MnPt7 (Fm-3m) by r²SCAN => enthalpy of formation -0.27 eV atom⁻¹
orthorhombic La5P4Te (Immm) by r²SCAN+rVV10 => enthalpy of formation -1.85 eV atom⁻¹
hexagonal Pd5Ba (P6/mmm) by r²SCAN => enthalpy of formation -0.36 eV atom⁻¹
orthorhombic HgYCsSe3 (Cmcm) by HSE06 => enthalpy of formation -1.42 eV atom⁻¹
monoclinic Mg2Ge3O8 (C2/m) by r²SCAN => enthalpy of formation -2.13 eV atom⁻¹
tetragonal Pd2Zr (I4/mmm) by r²SCAN => enthalpy of formation -0.79 eV atom⁻¹
orthorhombic SiS2 (Ibam) by r²SCAN+rVV10 => enthalpy of formation -0.75 eV atom⁻¹ [lab value: formation enthalpy -250 kJ/mol, or -0.88 eV/atom (298 K, thermochemical tables)]
rhombohedral Zr8C5 (R-3m), NM calculation by r²SCAN => enthalpy of formation -0.83 eV atom⁻¹
orthorhombic V3Mn2O8 (Pca2_1) by r²SCAN+U+rVV10 => enthalpy of formation -2.33 eV atom⁻¹
monoclinic Sb2OSeS (C2/m) by HSE06+D3 => enthalpy of formation -0.62 eV atom⁻¹
rhombohedral GaCe6S12 (R-3) by r²SCAN+rVV10 => enthalpy of formation -1.98 eV atom⁻¹
orthorhombic Be2ZnTe3 (Imm2) by r²SCAN+rVV10 => enthalpy of formation -0.48 eV atom⁻¹
tetragonal HfAg4Te4 (I-42m) by r²SCAN+rVV10 => enthalpy of formation -0.32 eV atom⁻¹
monoclinic ScBiO3 by r²SCAN => enthalpy of formation -2.54 eV atom⁻¹
rhombohedral Sn3Ag4Se8 (R-3m) by r²SCAN+rVV10 => enthalpy of formation -0.29 eV atom⁻¹
triclinic KNdS2O8 (P-1) by r²SCAN+rVV10 => enthalpy of formation -2.32 eV atom⁻¹
CuAlGeS4 (I-4) by r²SCAN+D4 => enthalpy of formation -0.73 eV atom⁻¹
tetragonal Al2CuAgS4 (I-42m) by HSE06 => enthalpy of formation -0.91 eV atom⁻¹
orthorhombic K2GeAs2 (Ibam) by r²SCAN+rVV10 => enthalpy of formation -0.51 eV atom⁻¹
B2 RhMg by r²SCAN+rVV10 => enthalpy of formation -0.44 eV atom⁻¹
Na6CdCl8 (Fm-3m) by HSE06 => enthalpy of formation -1.81 eV atom⁻¹
stannite Cu2ZnGeS4 (I-42m) by r²SCAN => enthalpy of formation -0.56 eV atom⁻¹
rhombohedral Sn2Te5 (R-3m) by r²SCAN => enthalpy of formation -0.10 eV atom⁻¹
tetragonal LaB2C2 (P4/mbm) by r²SCAN => enthalpy of formation -0.53 eV atom⁻¹
trigonal Ni2SrF6 (P-31m) by r²SCAN => enthalpy of formation -2.90 eV atom⁻¹
Ca3MoO6 (P21/c) by HSEsol => enthalpy of formation -2.80 eV atom⁻¹
ZrPdSb (Pnma) by GGA-PBEsol => enthalpy of formation -0.81 eV atom⁻¹
tetragonal Co2HfB2 (I4/mmm) by r²SCAN => enthalpy of formation -0.63 eV atom⁻¹
rhombohedral ZrAg2TeO6 (R-3) by PBE0 => enthalpy of formation -1.48 eV atom⁻¹
tetragonal Mn3O2F4 (P4_2/mnm) by r²SCAN+U => enthalpy of formation -2.55 eV atom⁻¹
orthorhombic AlRh3Mg2 (Cmmm) by r²SCAN => enthalpy of formation -0.76 eV atom⁻¹
orthorhombic ordered Mg0.5Cd0.5O (Pna2_1) by HSE06 => enthalpy of formation -1.86 eV atom⁻¹